Simulation summary

When CdPbSeTe [Pmm2] is calculated with GGA-PBE, the hole effective mass m<sub>h</sub>* harmonically averaged over directions is 0.567 m0. When t-hafnium dioxide is calculated with DFT-LDA, the bulk modulus K is 227 GPa. As measured, HfO2 (PbCl2 type, Pnma) has a bulk modulus of 340 GPa. When a 2D form of Tl<sub>2</sub>ClI (+1.5% equibiaxial in-plane strain) is calculated with HSE06@PBE, the theoretical energy gap is 3.0 eV. When In4Ga2P3As3 [Cm] (+1% uniaxial strain along [001]) is calculated with GGA-PBEsol, the total energy per atom referenced to zero strain is 0.466 meV atom⁻¹ and the uniaxial tensile stress (negative in compression) is 0.633 GPa. When rock-salt lanthanum monoselenide [Fm-3m, #225] is calculated with GGA-PBE, the bulk modulus K is 70 GPa. Experiment gives it a bulk modulus of 74 GPa. We ran PET-OMat-S (machine-learned potential) on Hf4PtSi3 [Pm] (+4.5% biaxial strain in the (001) plane) and found that its average volume per atom is 19 Å³ per atom. When Hf6AlBSb [P-6] (on the lattice of Ti6AlBSb) is calculated with GGA-PBE, the average nearest-neighbor distance is 2.573 angstrom and the average distance from the Hf site to the atoms in its nearest-neighbour shell is 2.891 angstrom. When YRu3Si2 [P6/mmm] (-1% biaxial strain in the (0001) plane) is calculated with GGA-PBEsol, the strain along the (0001) plane normal is 1.087 %. We ran rVV10 on Ge<sub>2</sub>SiC [P-6m2, #187] and found that its cell length a is 3.734 angstrom, its length of lattice vector c is 7.504 angstrom, its ρ<sub>calc</sub> is 3.397 g cm⁻³, its average nearest-neighbor distance is 2.156 angstrom, its shortest Si–neighbor distance in the first coordination shell is 2.156 angstrom and its longest Si–X distance (X = first-shell neighbor) is 2.156 angstrom. When Cd<sub>2</sub>HgZnS<sub>4</sub> [P3m1, #156] is calculated with r²SCAN, the theoretical energy gap is 1.1 eV. When bixbyite In2O3 [Ia-3] (-3% biaxial strain in the (001) plane) is calculated with r²SCAN, the average volume per atom is 13 Å³ per atom. Measurements on unstrained In2O3 (Ia-3) find a volume of 12.94 Å³/atom (diffraction). When strontium aluminum niobate (Sr<sub>2</sub>AlNbO<sub>6</sub>) [P4/mmm, #123] (+1.5% [100] uniaxial strain, lateral dimensions fixed) is calculated with GGA-PBEsol, the total energy per atom referenced to zero strain is 2.681 meV atom⁻¹ and the uniaxial tensile stress (negative in compression) is 4.947 GPa.